formula & space group & case & theory & remark & result & experiment \\
\hline
As3 B1 In4 Sb2 & #160 & (11$\bar{2}$0)-plane biaxial strain: +1.5%, cell clamped out of plane & r2SCAN & - & strain energy 5.034 meV/atom; average in-plane stress (tensile positive) 1.961 GPa & - \\
ZrNb2MoGe4 & R-3m & - & PET-OMAD-S (machine-learned potential) & - & enthalpy of formation -0.27 eV/atom & - \\
inverse Heusler Fe$_{2}$CoSi & #216 & (001)-plane biaxial strain: +3%, cell clamped out of plane & PET-OMat-S (machine-learned potential) & - & strain energy 28.11 meV/atom; average in-plane stress (tensile positive) 12.56 GPa & - \\
B1 Ca1 N1 Pd1 & #129 & (110)-plane biaxial strain: +3%, cell clamped out of plane & PBEsol & doubtful & strain energy 22.80 meV/atom & - \\
Al3 Co4 Ni2 & #164 & using the Ti$_{2}$Co$_{4}$Al$_{3}$ cell parameters & HSE06 & - & electronic density of states near the Fermi level (within about 0.2 eV) 0.348 states/eV per atom; spin polarisation near the Fermi level -28.91 %; largest local spin magnetic moment μ$_{spin}$ 1.936 μ_B & - \\
O5 Ti4 & #87 & - & PET-OMAD-S (machine-learned potential) & - & average volume per atom 9.8 A^3/atom & - \\
C$_{18}$H$_{10}$Cl$_{2}$ & #2 & - & r2SCAN+D3(BJ)-ATM & - & harmonic mean of the directional hole effective masses 3.346 m_0 & - \\
CuAl2O4 & Fd-3m & +0.5% uniaxial strain along [001] & r2SCAN & - & theoretical density 4.595 g/cm^3; average nearest-neighbor distance 1.909 angstrom; d$_{min}$(Al–first shell) 1.903 angstrom; maximum first-shell bond length around aluminum 1.909 angstrom; average lateral strain -0.356 % & unstrained CuAl2O4 (spinel, Fd-3m): density 4.6 g/cm³ (X-ray density) \\
Ca2 F2 Te1 & #164 & - & r2SCAN & - & computed lowest direct bandgap 1.908 eV & - \\
Hf2 Nb1 S8 Zr1 & #156 & under 2 GPa pressure & HSE06+D3(BJ) & - & electronic density of states near the Fermi level (within about 0.4 eV) 0.158 states/eV per atom & - \\
C$_{7}$H$_{5}$NS$_{5}$ & #2 & ε_[100] = -0.5%, uniaxial & HISS & doubtful & harmonic mean of the directional hole effective masses 1.661 m_0 & - \\
Co2Pd8Ga & C2/m & - & BEEF-vdW & - & computed E$_{g}$ 0.00 eV & - \\
Ga4GeSb2Se & I-42m & - & r2SCAN & - & Debye temperature from elastic constants 282.4 K & - \\
C24H16 & P21 & at 8 GPa & LDA & doubtful: the gap is so narrow that the bands may be inverted & electron band mass 0.78 m_0 & - \\
1T-TaTe$_{2}$ & #164 & - & rev-vdW-DF2 & - & average volume per atom 26.8 A^3/atom & TaTe2 (C2/m): volume 26.32 Å³/atom (diffraction) \\
C4 Ge4 Si6 Sn1 Ta1 & #38 & - & GFN1-xTB (tight binding) & - & electronic density of states near the Fermi level (within about 0.4 eV) 0.469 states/eV per atom & - \\
Au1 Sn1 Sr2 & #38 & - & MACE-MPA-0 (machine-learned potential) & doubtful: it relaxed to a cell whose proportions differ from the given one's by over 8% & bulk modulus B$_{0}$ 30 GPa & - \\
La2 S1 Te2 & #166 & ε$_{biax}$ = +1.5% in the (0001) plane & HSE06+D3 & - & electron band mass 0.58 m_0 & - \\
Ca2 Mg1 O6 S1 & #225 & - & HSE06@PBE & - & computed lowest direct bandgap 4.916 eV & - \\
Ge1 Pb3 Se4 & #166 & - & LDA & doubtful: it includes the strain energy of another functional's geometry & enthalpy of formation -0.26 eV/atom & - \\
Ge1 Mo2 Ni2 Si3 & #99 & - & LDA & - & average volume per atom 12.5 A^3/atom & - \\
KSrP & P4/nmm & - & PET-OMAD-S+D3(BJ) (machine-learned potential) & - & enthalpy of formation -0.74 eV/atom & - \\
Br5 K3 Tl2 & #139 & - & MACE-MPA-0 (machine-learned potential) & - & enthalpy of formation -1.54 eV/atom & - \\
Au1 Rh1 S2 & #13 & - & vdW-DF3-opt1 & - & computed lowest direct bandgap 0.185 eV & - \\